compound & space group & case & method & remark & result & experiment \\
\hline
RuRh2Pd & R-3m & (11-20) surface, 9.4 Å film & r2SCAN & - & density of states within about 0.2 eV of the Fermi level 1.308 states/eV per atom & - \\
Zr4AlAs & P4/mcc & - & PBEsol & - & elastic constant C33 198.9 GPa; elastic constant C44 101.7 GPa; Poisson's ratio (Hill average) 0.249; longitudinal speed of sound in a polycrystal 5.748 km/s; transverse speed of sound in a polycrystal 3.321 km/s; elastic Debye temperature 406.4 K & - \\
Co2Ge3 & - & (010) film, about 10 Å thick & vdW-DF3-opt1 & - & work function 4.66 eV & - \\
alpha-NiMoO4 & C2/m & Co substituting for Mo (site 2 of 2), 1 in 4 & HSE12 & - & computed widest gap near the Fermi level 1.962 eV; computed gap between filled and empty levels 1.962 eV; net spin moment of the cell 11 μB; largest spin moment on one atom 2.074 μB & undoped NiMoO4 (C2/m): band gap = 2.0 eV \\
Po & R-3m & (10-10) slab, 6.9 Å thick layer & PET-MAD-S 1.6 (machine-learned potential) & - & surface energy 0.25 J/m2 & - \\
TiV5Pt2 & P-4m2 & - & r2SCAN & - & bulk modulus 225 GPa & - \\
Pt3SeTe5 & P31m & neutral Te-on-Pt antisite (TePt), supercell of 27 atoms & r2SCAN & - & density of states within about 0.4 eV of the Fermi level 0.382 states/eV per atom & - \\
Fe4Al3 & I4/mmm & (001) slab, 9.8 Å thick layer & PBEsol+DMFT & - & computed band gap 0.00 eV & - \\
orthorhombic LuFeO3 & Pnma & (100) slab, 11.0 Å thick layer & PBEsol & doubtful & work function 4.57 eV & LuFeO3 (hexagonal, P63cm): work function = 4.6 eV (film, (001) face, UPS) \\
SnPbTi2O6 & I4mm & - & PET-MAD-S 1.6+D3(BJ) (machine-learned potential) & - & elastic Debye temperature 350.4 K & - \\
Al7N2As5 & Cm & Se substituting for As (site 3 of 3), 1 in 10 & PBEsol & doubtful: it relaxed to a cell whose proportions differ from the given one's by over 8% & substitution energy -0.46 eV & - \\
HfZr2CN2 & I4/mmm & (110) slab, 6.9 Å thick layer & PBEsol & - & surface energy 1.70 J/m2 & - \\
KGeVCl6 & P312 & neutral Cl self-interstitial (Cl_{i}), 27-atom cell, chemical potentials of the pure elements & SevenNet-l3i5 (machine-learned potential) & - & formation energy -0.30 eV & - \\
stannite-type Cu2HgSnSe4 & - & Cd on the Cu site (CdCu), 1 of 8 replaced & r2SCAN & - & lattice constant a 5.931 Å; lattice constant c 11.55 Å; mean distance from the doped site to its 4 nearest neighbours 2.653 Å; change in volume per atom 2.918 % & - \\
rock-salt SnSe & Fm-3m & Cr on the Sn site (CrSn), 1 of 16 replaced & PBEsol+DMFT & - & largest lasting moment of a d shell in the paramagnet 4.705 μB; largest instantaneous moment of a d shell 4.738 μB & - \\
Ca3Cu2Ni2As4 & P-3m1 & La on the Ca site (LaCa) (next to 6 As and 6 Cu), 1 of 9 replaced & HSE12s & - & density of states within about 0.4 eV of the Fermi level 0.278 states/eV per atom & - \\
Y2Ir4NiGa3 & C222 & Au substituting for Ir (site 1 of 3), 1 in 12 & PBEsol & - & density of states within about 0.4 eV of the Fermi level 0.631 states/eV per atom & - \\
Na2CdSiSe4 & I-4 & Bi substituting for Si, 1 in 4 & r2SCAN & - & net spin moment of the cell 0.999 μB; largest spin moment on one atom 0.139 μB & - \\
FeCo3Ni2 & C2/m & (110) slab, 9.6 Å thick layer & PBEsol+DMFT & - & largest lasting moment of a d shell in the paramagnet 2.546 μB; largest instantaneous moment of a d shell 2.769 μB & - \\
Lu2Cu2In & P4/mbm & (100) slab, 10.9 Å thick layer & HSE06 & - & work function 3.33 eV & - \\
AlPS4 & C2/m & 2D slab, 1-layer & r2SCAN+D4 & - & hole mass (harmonic mean over directions) 1.182 m_e & - \\
Cd2Zn5S5Se2 & R3m & Cl on the S site (ClS) (site 4 of 5), 1 of 15 replaced & r2SCAN & - & computed widest gap near the Fermi level 1.588 eV; computed gap between filled and empty levels 0.000 eV & - \\
Hf4C3S & R-3m & neutral H in an interstitial position (H_{i}), supercell of 32 atoms & HSE06 & - & density of states within about 0.4 eV of the Fermi level 0.204 states/eV per atom & - \\
Mg2RuH6 & Fm-3m & neutral H vacancy, 72-atom cell & PBEsol & - & mean outward shift of the defect site's first shell of neighbours -0.012 Å; largest shift of a host atom 0.069 Å & - \\
BaSr & P-3m1 & (10-10) slab, 14.7 Å thick layer & r2SCAN & - & mean distance to the nearest neighbour 4.304 Å; distance between the film's outermost nuclei 13.08 Å; shortest distance between two atoms 4.237 Å & - \\
BaAu2InSn & P4/nmm & (110) slab, 9.8 Å thick layer & WC & - & density of states within about 0.2 eV of the Fermi level 0.456 states/eV per atom & - \\
ZnIn2SnSb4 & I-42m & (100) slab, 9.6 Å thick layer & HSE06 & - & ionization energy 5.13 eV & - \\
HgBi2 & P-3m1 & - & PET-MAD-S 1.6 (machine-learned potential) & - & bulk modulus 25 GPa & - \\
SiGe & Fmmm & (100) slab, 13.7-Å-thick slab passivated with hydrogen & HSEsol & - & ionization energy 4.71 eV & - \\
PbAl2TiO6 & C2/c & (001) slab, 11.1 Å thick layer & MACE-MPA-0 (machine-learned potential) & - & surface energy 0.77 J/m2 & - \\
Y4SeS2 & R-3m & (11-20) slab, 3.8 Å thick layer & PBEsol & - & work function 2.96 eV & - \\
Ba2Sr2Au2O & I4/mmm & - & HSE06 & - & density of states within about 0.4 eV of the Fermi level 0.410 states/eV per atom & - \\